Ca2NiAuIn4 (Amm2) was studied in r2SCAN, where its electronic density of states near the Fermi level (within about 0.2 eV) equals 0.367 states/eV per atom.
GaVO4 (Cmcm) was studied in HSE06, where its bulk modulus K equals 112 GPa.
Ca3AlGa2Si2NbO14 (C2, monoclinic) (uniaxially strained by +0.5% along [100]) was studied in PBEsol, where its elastic strain energy equals 0.102 meV atom⁻¹ and its uniaxial stress (tension positive) equals 0.551 GPa.
Within PET-OMAD-S (machine-learned potential), SrAgPd2Ga (I-4m2, tetragonal) is found to have a bulk modulus K of 81 GPa.
Within r2SCAN, Al4BSb5 (R3m) is found to have a cell length a of 4.246 Å, a c-axis lattice parameter of 52.44 Å, a mass density of 4.426 g/cm3 and an average nearest-neighbor distance of 2.555 Å.
Within HSE06+D3, CBrN (Pmmn, orthorhombic) (at 4 gigapascals) is found to have a lowest ω_opt(Γ) (< 0 if imaginary) of 74.44 cm-1.
Within v2-sregTM, Gd3KNa2S6 (C2/m, monoclinic) is found to have a largest on-site spin moment of 6.793 Bohr magnetons.
LaHgSbO (P4/nmm) (on the lattice of LaHgAsO) was studied in r2SCAN, where its electronic density of states near the Fermi level (within about 0.2 eV) equals 0.039 states/eV per atom.
Within PBEsol, InN (F-43m, cubic) is found to have an isotropic average of the lattice thermal conductivity tensor at room temperature of 114.1 W/m·K and a direction-averaged lattice contribution to the thermal conductivity at room temperature with every element isotopically pure of 115.5 W/m·K. In the lab, InN (P63mc) shows a thermal conductivity of 120 W/(m K) (295 K).
Within r2SCAN, HfPtPdCu (I-4m2, tetragonal) (+2.4% (001) biaxial strain) (remark: doubtful) is found to have an elastic strain energy of 12.74 meV atom⁻¹.
Within HSE06, TaZrC (P3m1, trigonal) (lattice parameters set to HfZrC values) is found to have a calculated bandgap energy of 0.00 eV.
MnCoPtNi (Pmmm, orthorhombic) was studied in PBEsol+DMFT, where its calculated bandgap energy equals 0.00 eV.
L21 Fe2MnGa (Fm-3m) was studied in HSE06 (remark: not the ground state; doubtful), where its lowest ω_opt(Γ) (< 0 if imaginary) equals -106.8 cm-1.
Y2PdAg (Amm2, orthorhombic) was studied in PBEsol, where its bulk modulus K equals 81 GPa.
Within r2SCAN, AgCaYF6 (P3) (remark: without LO-TO splitting) is found to have a maximum zone-center phonon frequency (no LO-TO splitting) of 418 cm-1.
Within PBEsol, LuZnAl (Imma, orthorhombic) is found to have a calculated bandgap energy of 0.00 eV.
Within PBEsol, W2IrNi (P4/mmm, tetragonal) is found to have a resistivity ρ at 300 K of 11.9 uOhm cm.
Within r2SCAN, YNi2Cu4 (I4/mmm, tetragonal) is found to have an e-ph resistivity at room temperature (I ∥ c) of 24.19 uOhm cm, an electron-phonon interaction constant lambda of 0.205 and an electron mean free path (EMFP) at room temperature of 11.24 nm.
Within r2SCAN, Th2N2Se (P-3m1) is found to have a cell volume per atom of 20.3 Å3/atom.
Within HSE06, MgCd4S2Se3 (Imm2, orthorhombic) (+3% (001) biaxial strain) is found to have a calculated bandgap energy of 1.91 eV.
YAuO2 (R-3m) was studied in WC, where its calculated min. direct gap equals 2.554 eV.
LiCu2Rh3S6 (R-3, rhombohedral) was studied in r2SCAN, where its direction-averaged hole mass mh (harmonic mean) equals 0.589 m₀ and its highest zone-center phonon frequency of the computed cell equals 379.5 cm-1.
YPdAgGe2 (I-4m2, tetragonal) was studied in r2SCAN+SOC, where its cell volume per atom equals 18.8 Å3/atom.
Within WC, CdO (P6_3/m, hexagonal) is found to have a calculated min. direct gap of 0.160 eV. As measured, CdO (Fm-3m) has a smallest direct gap of 2.22 eV (polycrystal, optical, degenerate n-type, annealed at 800 C, Burstein shifted, photocurrent spectroscopy).
La4CdNiO4 (Cmmm, orthorhombic) was studied in r2SCAN+rVV10, where its electronic density of states near the Fermi level (within about 0.4 eV) equals 0.456 states/eV per atom.
WNb3SSe7 (P3m1, trigonal) was studied in GFN1-xTB (tight binding) (remark: doubtful: it relaxed to a cell whose proportions differ from the given one's by over 8%), where its lowest ω_opt(Γ) (< 0 if imaginary) equals -34.19 cm-1.
Within r2SCAN, CsKH2Br4 (I422) is found to have an electron effective mass of 0.38 m₀.
RuAl5 (Pmmm, orthorhombic) was studied in mBEEF, where its electronic density of states near the Fermi level (within about 0.2 eV) equals 0.357 states/eV per atom.
Within HSE06, TaTiSi2 (Pmn2_1, orthorhombic) (lattice parameters set to ZrTiSi2 values) is found to have a calculated bandgap energy of 0.00 eV.
PtSnS (Pca2_1, orthorhombic) was studied in LAK (remark: doubtful: it includes the strain energy of another functional's geometry), where its E_f equals -0.63 eV per atom.
MgIn2SiO6 (R-3, rhombohedral) was studied in r2SCAN, where its cell length a equals 5.231 Å, its c-axis lattice parameter equals 12.92 Å, its mass density equals 6.149 g/cm3 and its average nearest-neighbor distance equals 1.885 Å.
Within PET-OMat-S+D3(BJ) (machine-learned potential), Ag2CdGeS3Se (Cm, monoclinic) (remark: without LO-TO splitting) is found to have a maximum zone-center phonon frequency (no LO-TO splitting) of 362 cm-1.